compound & space group & system & experiment & method & remark & result \\
\hline
Hf$_{6}$TaC$_{7}$ & C2/m, No. 12 & B-on-C substitution (site 3 of 4), with 7.14% boron & - & GGA-PBE & - & D(E) averaged from about 0.4 eV below to about 0.4 eV above E$_{F}$ 0.184 states/eV per atom \\
Na$_{5}$MgAg$_{2}$O$_{4}$ & C2, No. 5 & close dopant pair & - & GGA-PBE & doubtful: it includes the strain energy of another functional's geometry & defect pairing energy (negative when pairing is favourable) -0.135 eV \\
tetragonal BaFe2As2 & I4/mmm & - & - & r2SCAN+rVV10 & - & D(E) averaged from about 0.2 eV below to about 0.2 eV above E$_{F}$ 0.597 states/eV per atom \\
FeSi-type CoSi & - & - & - & LDA & - & average volume per atom 10.3 Å³ per atom \\
(1 1 0)-oriented CoNiAl$_{2}$ surface & P4/mmm, No. 123 & 7.9 Å slab & - & PET-OMat-S (machine-learned potential) & - & surface energy σ 1.76 J m⁻² \\
ZrSnTe4 & P-3m1 & Sb substituting for Sn, 1 in 4 & - & GGA-PBEsol & - & D(E) averaged from about 0.4 eV below to about 0.4 eV above E$_{F}$ 0.471 states/eV per atom \\
Nb$_{3}$Bi & Pm$\bar{3}$n, No. 223 & - & - & SevenNet-0 (machine-learned potential) & - & bulk modulus 122 GPa \\
RbNaTa$_{4}$O$_{12}$ & F$\bar{4}$3m, No. 216 & - & - & GGA-PBEsol & doubtful: the cell and its end members may not have kept one structure & mixing energy relative to RbTa$_{2}$O$_{6}$ and NaTa$_{2}$O$_{6}$ in the Fd$\bar{3}$m structure 0.087 meV per atom \\
VNbC$_{2}$ & P4/mmm, No. 123 & - & - & GGA-PBE & - & average volume per atom 10.3 Å³ per atom \\
(0 0 1)-oriented monoclinic HfO$_{2}$ surface & P2$_{1}$/c, No. 14 & 10.3 Å slab & HfO2 (phase not stated): electron affinity 2.5 eV & BLYP & - & electron affinity (EA) 3.08 eV \\
(11$\bar{2}$0)-oriented Cd$_{2}$Mn$_{3}$Te$_{5}$ surface & R3m, No. 160 & 9.0 Å slab & - & GGA-PBE & not the ground state & ionization potential (IP) 4.59 eV \\
W$_{3}$S$_{5}$Se & Cm, No. 8 & freestanding sheet, 1L nanosheet & - & r2SCAN+D3(BJ) & - & cleavage energy 0.45 J m⁻² \\
(0 1 0)-oriented HfSiO$_{4}$ surface & Cmmm, No. 65 & 6.5 Å slab & - & HSE06@PBE & - & electron affinity (EA) 4.54 eV \\
K$_{2}$Au$_{8}$Sn$_{3}$Ge & Fmm2, No. 42 & - & - & PET-OMAD-S (machine-learned potential) & - & average volume per atom 22.5 Å³ per atom \\
ZnBi & Pbca & - & ZnBi (P63mc): volume 33.44 Å³/atom (diffraction) & LDA & - & average volume per atom 25.5 Å³ per atom \\
Si$_{2}$N$_{2}$O & Cmc2$_{1}$, No. 36 & Bi-on-Si substitution, sublattice concentration 1/12 & - & GGA-PBE & - & unit-cell edge length a 9.183 Å; lattice parameter b 5.595 Å; c lattice constant 4.959 Å; mean distance between the dopant and its 4 nearest neighbours 2.168 Å; volume change per atom 4.595 % \\